At the r2SCAN meta-GGA level, VTiTaC3 in No. 5 shows a volume of 10 Å³/atom.

At the r2SCAN meta-GGA level, Hg2Zn3S2Te3 in Imm2 (+2% uniaxial strain along [100], other dimensions held) (remark: without LO-TO splitting) shows a highest zone-center phonon frequency of 263 cm-1.

At the PET-MAD-S 1.6 (machine-learned potential) level, MoIr3 in No. 194 (under biaxial strain of +2.4% in the (11-20) plane) (remark: without LO-TO splitting) shows a highest zone-center phonon frequency of 189 cm-1.

When unstrained WS2 (P63/mmc) is measured, the volume is 17.68 Å³/atom (diffraction). At the PET-OMAD-S+D3(BJ) (machine-learned potential) level, 2H-WS2 (-1.5% [1-100] uniaxial strain) shows a volume of 16 Å³/atom.

According to r2SCAN meta-GGA, ordered Pb2Ge1.5Si1.5 in No. 44 has a volume of 29 Å³/atom.

According to r2SCAN meta-GGA, Cs2SeI4 in No. 139 (under biaxial strain of -1.5% in the (001) plane) has an energy relative to the unstrained cell of 0.989 meV/atom and a mean in-plane stress, positive in tension of -0.211 GPa.

When unstrained CaSe (Fm-3m) is measured, the smallest direct gap is 4.9 eV (at an unstated temperature). According to evGW0@r2SCAN, CaSe in No. 160 (at the lattice parameters of SrSe) has a theoretical smallest direct gap of 3.691 eV.

According to PET-OMat-S (machine-learned potential), Ga2Al4N5P in P3m1 has a shear modulus (Hill average) of 87.39 GPa, a Young's modulus (Hill average) of 219.8 GPa, an elastic constant C11 of 259.4 GPa, an elastic constant C12 of 87.19 GPa, an elastic constant C13 of 89.77 GPa and an elastic constant C33 of 311.5 GPa.

According to PET-MAD-S 1.6 (machine-learned potential), MgY2Ag in No. 123 has an elastic constant C44 of 35.00 GPa, a Poisson's ratio (Hill average) of 0.297, a longitudinal speed of sound in a polycrystal of 4.026 km/s, a transverse speed of sound in a polycrystal of 2.164 km/s and an elastic Debye temperature of 243.6 K.

According to r2SCAN meta-GGA, ScTa2Zn6 in No. 191 (remark: doubtful) has a phonon-limited resistivity at 300 K of 60 μΩ cm.

According to r2SCAN meta-GGA, Sr2GeO4 in No. 139 (under biaxial strain of +1.5% in the (001) plane) has a volume of 13 Å³/atom.

According to HLE16, BaMgAg2V2O8 in No. 147 (+2.25% [1-100] uniaxial strain) has a theoretical smallest direct gap of 3.441 eV.

At the r2SCAN meta-GGA level, CuAlTe2 in No. 122 (ε_biax = -2.4% in the (001) plane, all other strains zero) shows an energy relative to the unstrained cell of 12.95 meV/atom and a mean in-plane stress, positive in tension of -3.331 GPa.

At the PET-OMat-S (machine-learned potential) level, Mo3Co3Al2 in No. 155 shows a volume of 14 Å³/atom.

According to r2SCAN meta-GGA, In3BN3P in No. 156 (under biaxial strain of +1% in the (11-20) plane) (remark: doubtful: the smearing may have much effect on the result; without LO-TO splitting) has a highest zone-center phonon frequency of 896 cm-1.

According to HSE03+SOC, In2Ga5As7 in No. 119 has a theoretical smallest direct gap of 0.653 eV.